| crystal | space group | case | experiment | method | remark | result |
|---|---|---|---|---|---|---|
| Au4Pt5 | I4/mmm | neutral Au-site vacancy (VAu), 27-atom cell | - | DFT-PBEsol | - | average DOS within approximately ±0.4 eV of the Fermi level 1.058 states/eV per atom |
| Zn2Pt4Sc7Zr | R-3m | far pair | - | DFT-HSE06 | - | average DOS within approximately ±0.4 eV of the Fermi level 0.493 states/eV per atom |
| Rb5Cl4I (010) | C2/m | 9.4 Å film | - | HSE12 | - | calculated band gap 4.92 eV |
| GaNi2Sc3 (101) | P4/mmm | 12.0 Å film | - | DFT-r2SCAN | - | average DOS within approximately ±0.2 eV of the Fermi level 0.581 states/eV per atom |
| CaCuO2 | Cmcm | (001) surface, 3.8 Å film | - | HSE12s | doubtful: this k-mesh is coarse for a metal | ionization potential (IP) 5.09 eV |
| InCd2CuSe4 (010) | Cm | 4.2 Å film | - | DFT-r2SCAN | - | EA 3.76 eV |
| Nb3Ti5N8 | P-1 | vanadium substituting for Nb (site 1 of 2), 1 in 6 | - | DFT-PBEsol | - | substitutional energy 0.05 eV |
| SeO2 | Pmc2_1 | Sb substituting for Se (SbSe) (site 2 of 2), 1 in 8 | - | DFT (LDA) | - | total magnetization of the cell 1 μB; maximum site-projected spin moment 0.357 μB |
| Pt6IrFe | C2/m | Mn substituting for Fe (MnFe), 1 in 4 | - | DFT-HSE06 | - | average DOS within approximately ±0.4 eV of the Fermi level 0.511 states/eV per atom; spin polarization near the Fermi level 5.49 %; total magnetization of the cell 20.74 μB; maximum site-projected spin moment 4.269 μB |
| α-Cu2As2O7 | - | N substituting for O (NO) (site 1 of 4), 1 in 28 | - | DFT-HSE06 | not the ground state; doubtful | calculated largest energy gap near the Fermi level 2.231 eV |
| Ac3O4I | P4/mmm | neutral O self-interstitial (O(i)), 32-atom cell, from the pure elements | - | r2SCAN+D3(BJ) | - | ΔE_f 0.36 eV |
| Al2Ru3TaTi4 | P4mm | - | - | r2SCAN+rVV10 | - | average DOS within approximately ±0.4 eV of the Fermi level 0.868 states/eV per atom |
| Zr6AlC4 | P21/m | neutral C vacancy (site 1 of 2), 44-atom cell, from the pure elements | - | r2SCAN+SOC | doubtful: it includes the strain energy of another functional's geometry | ΔE_f 2.54 eV |
| VP4 | C2/m | - | - | DFT-r2SCAN | - | cell volume per atom 15.5 Å³ per atom |
| Sn2Ge3C | Cm | - | - | DFT-r2SCAN | - | a 6.911 Å; length of lattice vector b 11.90 Å; lattice constant c 3.932 Å |
| Pd2Nb (110) | I4/mmm | 7.1 Å film | - | SevenNet-l3i5 (machine-learned potential) | - | surface energy γ 1.17 J/m² |
| PtCu4 | - | (001) film, about 7 Å thick, with Co for the outermost Cu | - | HSEsol | - | average DOS within approximately ±0.2 eV of the Fermi level 0.268 states/eV per atom; spin polarization near the Fermi level -24.45 %; maximum site-projected spin moment 2.406 μB |
| CdMgS2 | P-4m2 | - | - | PBEsol+D3(BJ) | - | θ_D from the mean sound velocity 251.0 K |
| SrCaSn2Te4 | P2/m | neutral Te vacancy (next to 2 Ca, 3 Sn and 1 Sr), 32-atom cell, from the pure elements | - | DFT-PBEsol | - | ΔE_f 2.76 eV |
| RhNaRb2Br6 | - | (10-10)-oriented slab, about 13 Å thick (on the ordered crystal's own axes), with K for the outermost Rb | - | MGGAC | - | ionization potential (IP) 6.29 eV |
| Pb6SSe2Te3 | P3m1 | neutral Pb vacancy (site 4 of 6), 36-atom cell, from the pure elements | - | WC | doubtful: it includes the strain energy of another functional's geometry | ΔE_f 2.30 eV |
| cubic antiperovskite Ca3GeO | - | - | Ca3GeO (Imma): optical gap = 0.8 eV (from a Tauc plot for a direct gap, at room temperature, by diffuse reflectance, on a pressed powder) | HISS | - | calculated largest energy gap near the Fermi level 0.772 eV; calculated E_gap (HOMO-LUMO) 0.772 eV |
| FeCd4OSe4 (100) | I-4 | 18.1 Å film | - | DFT-HSE06 | - | total magnetic moment per atom 0.40 μB/atom |
| Pt3MnSr2Si4 | P-4m2 | - | - | DFT-r2SCAN | doubtful: it includes the strain energy of another functional's geometry | E_form -0.86 eV per atom |